rhombohedral Ag2TcI6 (R-3) | optB88-vdW | DOS within ~0.4 eV of EF 0.854 states/eV per atom
rhombohedral perovskite lanthanum aluminate | M05 | calculated widest gap in the density of states around EF 6.175 eV | calculated energy gap between occupied and unoccupied states 6.175 eV [expt.: band gap = 5.6 eV (single crystal, optical measurement)]
scheelite scandium vanadate, neutral O-site vacancy (v(O)), vs. pure elements, 24 atoms/cell | HSE06 (remark: doubtful: it includes the strain energy of another functional's geometry) | formation energy 3.40 eV
cubic Ca2Rh (Fm-3m), substitutional Pb on the Rh site (Pb(Rh)), 1 out of 16 | PBEsol | energy of substitution -1.23 eV
orthorhombic gadolinium aluminate (Imma) | r2SCAN | largest local spin magnetic moment μ_spin 6.924 μB [expt.: GdAlO3 (Pnma): ordered moment = 6.1 μB (for Gd, below 0.83 of the Néel temperature, neutron diffraction)]
L10 VRh | r2SCAN | unit cell dimension a 2.715 angstrom | unit cell dimension c 3.635 angstrom [expt.: a = 2.749, c = 3.595 Å (diffraction)]
Hf3Ru2Ir (P4/mmm), (110) surface, 9.2 Å film | HSE06 | DOS within ~0.2 eV of EF 0.298 states/eV per atom
tetragonal Ti4MoIr5 (P4/mmm) | PET-OMAD-S (machine-learned potential) (remark: without LO-TO splitting) | highest-frequency Γ mode without LO–TO splitting 302 cm⁻¹